Formula & Symmetry & System & lab value & Method & Unit-cell parameter a [angstrom] & Cell parameter along the b axis [angstrom] & c [angstrom] \\
\hline
Ca$_{2}$LiSi$_{3}$ & Pnnm & with b the longest axis and c the shortest & a = 10.5, b = 11.24, c = 4.39 Å (diffraction, on the paper's own axes) & r2SCAN & 10.499 & 11.229 & 4.376 \\